Simulation summary

[r²SCAN] lead zinc tin telluride (Pb3ZnSn2Te6) (space group Amm2), on the lattice of Pb3CdSn2Te6 (remark: without LO-TO splitting): highest-frequency Γ mode without LO–TO splitting = 162 cm^-1
[PBEsol] CsCl-type LaAg (remark: without LO-TO splitting): highest-frequency Γ mode without LO–TO splitting = 103 cm^-1
[PET-OMat-S (machine-learned potential)] cadmium lead telluride (CdPb3Te4) (space group Pmm2) (remark: without LO-TO splitting): highest-frequency Γ mode without LO–TO splitting = 113 cm^-1
[PET-OMat-S (machine-learned potential)] WAs2 (space group C2/m), +3% uniaxial strain along [010], other dimensions held (remark: without LO-TO splitting): highest-frequency Γ mode without LO–TO splitting = 273 cm^-1
[PBEsol] indium phosphide (InP), -2.25% biaxial strain in the (110) plane (remark: without LO-TO splitting): highest-frequency Γ mode without LO–TO splitting = 309 cm^-1 [experiment: unstrained InP (zinc blende (B3), F-43m): highest zone-centre phonon 306.9 cm⁻¹ (confocal micro-Raman)]
[PET-MAD-S 1.6 (machine-learned potential)] BiTeF (space group P6_3mc), +2% biaxial strain in the (0001) plane, other dimensions held (remark: without LO-TO splitting): highest-frequency Γ mode without LO–TO splitting = 203 cm^-1
[SevenNet-0 (machine-learned potential)] NbAgCu4 intermetallic (space group F-43m) (remark: without LO-TO splitting): highest-frequency Γ mode without LO–TO splitting = 318 cm^-1
[vdW-DF3-opt2] RbAuH2I4 (space group I222) (remark: without LO-TO splitting): highest-frequency Γ mode without LO–TO splitting = 699 cm^-1